DFT results

When orthorhombic CdHgPCl [Pmm2] (+2.4% equibiaxial strain in (010), other strain components zero) is calculated with PBE+D3(BJ) (remark: without LO-TO splitting), the ω_max(Γ) is 364 cm^-1.

When trigonal LiNiSn₂ [P3̄m1] is calculated with MACE-MPA-0 (machine-learned potential) (remark: without LO-TO splitting), the ω_max(Γ) is 334 cm^-1.

When orthorhombic KLaRu₂O₆ [Amm2] ((001)-plane biaxial strain: +2.4%) is calculated with MACE-MPA-0 (machine-learned potential) (remark: without LO-TO splitting), the ω_max(Γ) is 522 cm^-1.

When double perovskite Cs₂NaYF₆ is calculated with DFT-PBEsol (remark: without LO-TO splitting), the ω_max(Γ) is 471 cm^-1. In the lab, it shows a highest zone-centre phonon of 468 cm⁻¹.

We ran PET-MAD-S 1.6 (machine-learned potential) on Na2CuBiF6 [P4/mmm] (remark: without LO-TO splitting) and found that its ω_max(Γ) is 378 cm^-1.

We ran DFT-PBE on orthorhombic ordered Ga₀.₅Al₀.₅P₀.₇₅As₀.₂₅ [Amm2] (ε_[010] = -2.4%, uniaxial) (remark: without LO-TO splitting) and found that its ω_max(Γ) is 433 cm^-1.

When an ultrathin sheet of Sn₂GeCdO₄ is calculated with DFT (r2SCAN) (remark: without LO-TO splitting), the ω_max(Γ) is 552 cm^-1.

When In2GeSiO7 [Cm] is calculated with MACE-MPA-0 (machine-learned potential) (remark: without LO-TO splitting), the ω_max(Γ) is 1008 cm^-1.

We ran DFT-PBEsol on La2ScAlO6 [P4/mmm] (remark: without LO-TO splitting) and found that its ω_max(Γ) is 754 cm^-1.

We ran DFT-PBEsol on an ultrathin sheet of Sn₂CO₂ (remark: without LO-TO splitting) and found that its ω_max(Γ) is 682 cm^-1.

When L12 YAl3 [Pm-3m] is calculated with PET-OMat-S (machine-learned potential) (remark: without LO-TO splitting), the ω_max(Γ) is 287 cm^-1.

When trigonal ordered In₀.₂₅Ga₀.₇₅Te [P3m1] is calculated with r2SCAN+D3(BJ) (remark: without LO-TO splitting), the ω_max(Γ) is 284 cm^-1.

We ran PET-OMat-S (machine-learned potential) on Fe9Ga2Al [I4/mmm] (remark: without LO-TO splitting) and found that its ω_max(Γ) is 359 cm^-1.

When beta-NiAl (ε_[111] = -1%, uniaxial) is calculated with EAM (force field) (remark: without LO-TO splitting), the ω_max(Γ) is 337 cm^-1.

When alpha-SnO [P4/nmm] ((001)-plane biaxial strain: -1.5%) is calculated with DFT (LDA) (remark: without LO-TO splitting), the ω_max(Γ) is 494 cm^-1.

We ran DFT-PBEsol on B2 BeNi ((001)-plane biaxial strain: +1.6%) (remark: without LO-TO splitting) and found that its ω_max(Γ) is 492 cm^-1.

When half-Heusler NbRuSb [F4̄3m] is calculated with DFT-PBE (remark: without LO-TO splitting), the ω_max(Γ) is 223 cm^-1.

When monoclinic ordered AlP₀.₇₅As₀.₂₅ [Cm] is calculated with DFT-PBE (remark: without LO-TO splitting), the ω_max(Γ) is 422 cm^-1.

When galena (PbS) is calculated with optB86b-vdW (remark: without LO-TO splitting), the ω_max(Γ) is 73 cm^-1. Experiment gives PbS (Fm-3m) a highest zone-centre phonon of 65 cm⁻¹ (at 300 K).

We ran PET-OMat-S (machine-learned potential) on tetragonal ordered KTa₀.₅Nb₀.₅O₃ [P4/mmm] (ε_[100] = +4.5%, uniaxial) (remark: without LO-TO splitting) and found that its ω_max(Γ) is 800 cm^-1.

We ran AM05 on trigonal MgZnPI [P3m1] (remark: without LO-TO splitting) and found that its ω_max(Γ) is 403 cm^-1.

When orthorhombic ordered Hf₀.₅Zr₀.₅O₂ [Cmmm] ((001)-plane biaxial strain: +0.5%) is calculated with DFT-PBE (remark: without LO-TO splitting), the ω_max(Γ) is 755 cm^-1.

We ran PET-OMat-S (machine-learned potential) on L12 HfRh₃ (at a pressure of 20 GPa) (remark: without LO-TO splitting) and found that its ω_max(Γ) is 245 cm^-1.

We ran MACE-MPA-0 (machine-learned potential) on cubic Nb₆InSn [Pm3̄] (remark: without LO-TO splitting) and found that its ω_max(Γ) is 119 cm^-1.